{"formula": "Mo4Se3", "sg": "R-3m", "case": "on the lattice of Bi4Se3", "xc": "r2SCAN+rVV10", "remark": "without LO-TO splitting", "highest zone-center phonon [cm-1]": 187}
{"formula": "cubic Pt-Al compound Pt3Al", "sg": "Pm-3m", "case": "biaxial ε∥ = -1.6%, (110) plane", "xc": "MEAM (force field)", "energy relative to the unstrained cell [meV/atom]": 8.244, "mean in-plane stress, positive in tension [GPa]": -5.684}
{"formula": "monoclinic PbSnC3Si3", "sg": "Pm", "xc": "HSE12s", "transverse speed of sound in a polycrystal [km/s]": 2.637, "elastic Debye temperature [K]": 346.8}
{"formula": "rhombohedral Hf-Zr-Mo-Cr compound Hf3ZrMo6Cr2", "sg": "R3m", "xc": "MACE-MPA-0 (machine-learned potential)", "volume [Å³/atom]": 17}
{"formula": "CaAu4Sb2", "sg": "R-3m", "xc": "rSCAN", "density of states within about 0.2 eV of the Fermi level [states/eV per atom]": 0.193}
{"formula": "monoclinic Te3SeO12", "sg": "P2", "xc": "r²SCAN", "theoretical band gap [eV]": 1.9}
{"formula": "PtNi2Si2", "sg": "P4/mbm", "xc": "GGA-PBEsol", "density of states within about 0.2 eV of the Fermi level [states/eV per atom]": 0.168, "shear modulus (Hill average) [GPa]": 62.94, "Young's modulus (Hill average) [GPa]": 172.1, "elastic constant C11 [GPa]": 341.6, "elastic constant C12 [GPa]": 170.9, "elastic constant C13 [GPa]": 176.9}
{"formula": "hexagonal Ti-Ru-Ni-Al compound Ti2RuNiAl2", "sg": "P-6m2", "xc": "SevenNet-l3i5 (machine-learned potential)", "lowest optical phonon at the zone centre (negative if imaginary) [cm⁻¹]": -47.51}
{"formula": "cubic indium germanate", "sg": "Fd-3m", "xc": "HSE06", "theoretical band gap [eV]": 3.2, "experiment": "In2Ge2O7 (C2/m): band gap = 4.43 eV"}
{"formula": "trigonal K4Se3S", "sg": "P3m1", "xc": "GGA-PBEsol", "electron effective mass [m_e]": 0.48}
{"formula": "CaAg3Ga2", "sg": "Cmmm", "case": "+2% biaxial strain in the (001) plane", "xc": "MACE-MPA-0 (machine-learned potential)", "remark": "without LO-TO splitting", "highest zone-center phonon [cm-1]": 177}
{"formula": "MgZnSn2As4", "sg": "Pc", "case": "on the lattice of MgZnGe2As4", "xc": "HSE06", "lowest optical phonon at the zone centre (negative if imaginary) [cm⁻¹]": 33.45}
{"formula": "tetragonal W-Ru-Ag compound WRuAg2", "sg": "I-4m2", "xc": "LDA", "density of states within about 0.2 eV of the Fermi level [states/eV per atom]": 0.621, "mean Fermi velocity [10⁵ m/s]": 2.900}
{"formula": "HfSi", "sg": "Cmcm", "xc": "SevenNet-l3i5 (machine-learned potential)", "volume [Å³/atom]": 17, "experiment": "HfSi (Pnma): volume = 16.97 Å³/atom (diffraction)"}
{"formula": "tetragonal strontium iridium aluminum silicide Sr2Ir2AlSi", "sg": "P4mm", "case": "biaxial ε∥ = -4.5%, (001) plane", "xc": "HSE12", "lowest optical phonon at the zone centre (negative if imaginary) [cm⁻¹]": 93.86}
{"formula": "SrLaIr", "sg": "P3m1", "xc": "PET-MAD-S 1.6 (machine-learned potential)", "formation energy [eV/atom]": -0.4}